{"formula": "Ga8TeSe7", "sg": "P3m1", "case": "uniaxial strain ε = +0.5% along [11-20]", "xc": "PBE+D3(BJ)", "volume [Å³/atom]": 25}
{"formula": "W3MoSe8", "sg": "Pmm2", "xc": "PBE", "hole mass (harmonic mean over directions) [m_e]": 0.833}
{"formula": "Au4N3Cl3", "sg": "C2", "xc": "PET-OMat-S (machine-learned potential)", "formation energy [eV/atom]": 0.6}
{"formula": "cubic perovskite YAlO3", "sg": "Pm-3m", "xc": "WC", "theoretical band gap [eV]": 2.8}
{"formula": "Pb2HgI6", "sg": "P3m1", "xc": "rev-vdW-DF2", "volume [Å³/atom]": 41}
{"formula": "ZnSe (zinc selenide)", "sg": "P4/nmm", "case": "(001) biaxial strain, ε = +3%", "lab value": "unstrained ZnSe (F-43m): band gap 2.67 eV (300 K, direct)", "xc": "HSE06+D3(BJ)", "theoretical band gap [eV]": 2.1}
{"formula": "Zr4Hf3N7", "sg": "C2/m", "case": "(001) biaxial strain, ε = +2%", "xc": "r2SCAN", "lattice constant a [Å]": 14.33, "lattice constant b [Å]": 3.281, "lattice constant c [Å]": 7.824, "density [g/cm³]": 9.766, "mean distance to the nearest neighbour [Å]": 2.265, "shortest distance from Hf to its first shell of neighbours [Å]": 2.233}
{"formula": "MgSnS2", "sg": "P4/nmm", "xc": "GLLB-SC", "theoretical smallest direct gap [eV]": 2.101}
{"formula": "LaVS4", "sg": "P2/m", "case": "in the LaVSe4 lattice", "xc": "r2SCAN+D3(BJ)-ATM", "net magnetic moment [μB/atom]": 0.3}
{"formula": "LaB6 (lanthanum hexaboride)", "sg": "Pm-3m", "case": "at 2 gigapascals", "lab value": "LaB6 (Pm-3m) at ambient pressure: volume 10.26 Å³/atom (diffraction)", "xc": "LDA", "volume [Å³/atom]": 10}
{"formula": "rock-salt TiC", "sg": "Fm-3m", "lab value": "volume 10.13 Å³/atom (diffraction)", "xc": "GFN1-xTB (tight binding)", "volume [Å³/atom]": 10}
{"formula": "BaCaF2Cl2", "sg": "R-3m", "case": "at 2 gigapascals", "xc": "PBE", "mean electron effective mass [m_e]": 0.97}
{"formula": "Hg2PCl", "sg": "P3m1", "xc": "PBE+D4", "theoretical band gap [eV]": 0.0}
{"formula": "NaAg4Br5", "sg": "C2/m", "xc": "MACE-MPA-0 (machine-learned potential)", "lowest optical phonon at the zone centre (negative if imaginary) [cm⁻¹]": 31.61}
{"formula": "SeS (selenium monosulfide)", "sg": "P1", "case": "P1 ordered phase, 33% dissimilar pairs", "xc": "PBE+D3(BJ)", "theoretical smallest direct gap [eV]": 1.217}
{"formula": "Sc2InN3", "sg": "P-3m1", "xc": "PBE", "hole mass (harmonic mean over directions) [m_e]": 0.411}
{"formula": "BaLaCuBO5", "sg": "P4bm", "lab value": "a = 5.574, c = 7.505 Å (diffraction)", "xc": "r2SCAN", "lattice constant a [Å]": 5.558, "lattice constant c [Å]": 7.556, "density [g/cm³]": 6.125, "mean distance to the nearest neighbour [Å]": 1.859, "shortest distance from O to its first shell of neighbours [Å]": 1.383, "longest distance from O to its first shell of neighbours [Å]": 1.984}
{"formula": "As2Te2O", "sg": "R3m", "xc": "SevenNet-l3i5+D3(BJ) (machine-learned potential)", "formation energy [eV/atom]": -0.1}
{"formula": "Hf4AlGeC2", "sg": "P-6m2", "xc": "SCAN", "theoretical band gap [eV]": 0.0}
{"formula": "Fe4Co3Ni", "sg": "Cmmm", "case": "-1.5% biaxial strain in the (001) plane, other dimensions held", "xc": "PBEsol", "remark": "doubtful", "longest distance from Fe to its first shell of neighbours [Å]": 2.920}
{"formula": "Zr2SiGeO8", "sg": "Cm", "xc": "r2SCAN", "volume [Å³/atom]": 13}
{"formula": "Ti2NbVS8", "sg": "Pmmm", "case": "strained +3% in shear between [010] and [100]", "xc": "AM05", "net magnetic moment [μB/atom]": 0.0}
{"formula": "CsGaSeTe", "sg": "Pmm2", "xc": "PBE", "density [g/cm³]": 4.279, "mean distance to the nearest neighbour [Å]": 2.794, "lattice constant a [Å]": 4.138, "lattice constant b [Å]": 4.393, "lattice constant c [Å]": 8.734, "mean distance from the Ga site to its 4 nearest neighbours [Å]": 2.599}
{"formula": "TaNbV2O10", "sg": "Pm", "case": "(100) biaxial strain, ε = -0.5%", "xc": "WC", "hole mass (harmonic mean over directions) [m_e]": 3.823}